Crystal; Symmetry; Theory; Atomic volume [Å3/atom]; observed
AsP3Si4Ta2V2; I4mm, No. 107; r²SCAN; 14.4; -
C2Mg; P42/mnm, No. 136; PET-MAD-S 1.6 (machine-learned potential); 12.9; -
F6KRh; R-3m, No. 166; r²SCAN; 14.6; -
Ga2InSb3; Cmc21, No. 36; r²SCAN; 30.8; -
GaSn2Y2; C2/m, No. 12; GGA-PBEsol; 24.7; -
Nb2Si6W; C222, No. 21; mBEEF; 13.8; -
NaLiTe; Pnma; GGA-PBEsol; 24.0; volume = 25.07 Å³/atom (diffraction)
Rb2MnI6; Fm-3m; HSE; 41.3; -
CrGaTa3V3; R3, No. 146; r²SCAN; 15.0; -
La5Ag4; C2/m; r²SCAN; 30.1; -
AlCo6Fe5; Immm, No. 71; GGA-PBEsol; 11.0; -
N2SI2; P21/c; rev-vdW-DF2; 27.3; -
Zn3HgS4; P63mc; MACE-MPA-0 (machine-learned potential); 21.8; -
Sr3Zn3CdIn2Ga6; C2; PET-MAD-S 1.6 (machine-learned potential); 22.0; -
Au2BaCa3Cl2O4; Pm, No. 6; SevenNet-0 (machine-learned potential); 21.4; -
Ca2InZn3; Cm, No. 8; r²SCAN+D3(BJ)-ATM; 21.9; -
Al6Cu; Fmmm, No. 69; GGA-PBEsol; 15.3; -
CHf4O2Zr2; C2/m, No. 12; vdW-DF3-opt1; 15.5; -
Sc8SnSiGe2S4; C2/m; GGA-PBEsol; 19.1; -
FeRhTi4; P4/mmm, No. 123; r²SCAN+rVV10; 14.5; -
AlBrTe; P-1, No. 2; rev-vdW-DF2; 32.3; -
Sn2Ti5Zr; Pmm2, No. 25; r²SCAN; 18.7; -
Ag2Cd3Pd4; Immm, No. 71; MACE-MPA-0 (machine-learned potential); 17.4; -
LaSe2; P21/c; PET-OMat-S (machine-learned potential); 26.3; -